{"compound": "MnPd2In", "space_group": "Fm-3m", "method": "DFT-LDA", "V/N [Å^3/atom]": 15.2}
{"compound": "yttrium sesquitelluride", "space_group": "Fddd, #70", "method": "SOGGA11", "V/N [Å^3/atom]": 36.7}
{"compound": "Nb2WB6", "space_group": "R-3m", "method": "rev-vdW-DF2", "V/N [Å^3/atom]": 9.1}
{"compound": "SScSeY", "space_group": "Pm, #6", "method": "GGA-PBEsol", "V/N [Å^3/atom]": 20.2}
{"compound": "cobalt monoboride", "space_group": "Cmcm, #63", "method": "MACE-MPA-0 (machine-learned potential)", "V/N [Å^3/atom]": 7.9, "expt.": "CoB (Pnma): volume 7.86 Å³/atom (diffraction)"}
{"compound": "WMoNiAl", "space_group": "F-43m", "method": "HISS", "V/N [Å^3/atom]": 14.0}
{"compound": "zirconium germanate", "space_group": "Cmmm, #65", "system": "biaxially strained by -2.25% in the (010) plane", "method": "GGA-PBEsol", "V/N [Å^3/atom]": 10.7, "expt.": "unstrained ZrGeO4 (I41/a): volume 10.41 Å³/atom (diffraction)"}
{"compound": "ordered ScTa0.5Nb0.5Ge", "space_group": "P-4m2, #115", "method": "GGA-PBEsol", "V/N [Å^3/atom]": 18.5}
{"compound": "CuZn2Al", "space_group": "Pmm2", "method": "HSE12s", "V/N [Å^3/atom]": 14.4}
{"compound": "D022 NbPd3", "space_group": "I4/mmm, #139", "method": "r²SCAN+SOC", "V/N [Å^3/atom]": 15.3, "expt.": "volume 14.90 Å³/atom (diffraction)"}
{"compound": "MgPd2Ti", "space_group": "Immm, #71", "method": "PET-MAD-S 1.6 (machine-learned potential)", "V/N [Å^3/atom]": 15.7}
{"compound": "RbRhTe2", "space_group": "R-3m, #166", "method": "PBEsol0", "V/N [Å^3/atom]": 28.2}
{"compound": "tungsten(VI) oxide", "space_group": "P-421m, #113", "system": "biaxially strained by -1.5% in the (001) plane", "method": "r2SCAN meta-GGA", "V/N [Å^3/atom]": 13.8, "expt.": "unstrained WO3 (P21/c): volume 13.24 Å³/atom (diffraction)"}
{"compound": "AlCuIr2", "space_group": "P4mm, #99", "method": "HSE06 hybrid DFT", "V/N [Å^3/atom]": 13.2}
{"compound": "F2N2Zn", "space_group": "C2/m, #12", "system": "P = 2 GPa", "method": "DFT-LDA", "V/N [Å^3/atom]": 11.9}
{"compound": "Ga2LaSb", "space_group": "P4/mmm, #123", "method": "HSE12s", "V/N [Å^3/atom]": 24.2}
{"compound": "ZnBiS2I", "space_group": "C2/m", "method": "GGA-PBEsol", "V/N [Å^3/atom]": 23.8}
{"compound": "Bi2Se2Te", "space_group": "Cm, #8", "method": "PET-OMAD-S+D3(BJ) (machine-learned potential)", "V/N [Å^3/atom]": 28.1, "expt.": "Bi2Se2Te (R-3m): volume 29.43 Å³/atom (diffraction)"}
{"compound": "CCuTaTi", "space_group": "R3m, #160", "method": "GGA-PBEsol", "V/N [Å^3/atom]": 13.1}
{"compound": "HfTe6Ti2", "space_group": "P-31m, #162", "system": "biaxially strained by -2% in the (0001) plane", "method": "r²SCAN+D3(BJ)", "V/N [Å^3/atom]": 27.6}
{"compound": "AuBBaSe3", "space_group": "C2/m, #12", "system": "P = 6 GPa", "method": "r2SCAN meta-GGA", "V/N [Å^3/atom]": 22.7}
{"compound": "AlLa3O", "space_group": "P4/mmm, #123", "method": "LAK", "V/N [Å^3/atom]": 26.3}
{"compound": "F6LiTlZr", "space_group": "P312, #149", "method": "r²SCAN+rVV10", "V/N [Å^3/atom]": 16.6}
{"compound": "ordered In0.5Al0.5N", "space_group": "R-3m, #166", "system": "P = 3 GPa", "method": "GGA-PBEsol", "V/N [Å^3/atom]": 10.3}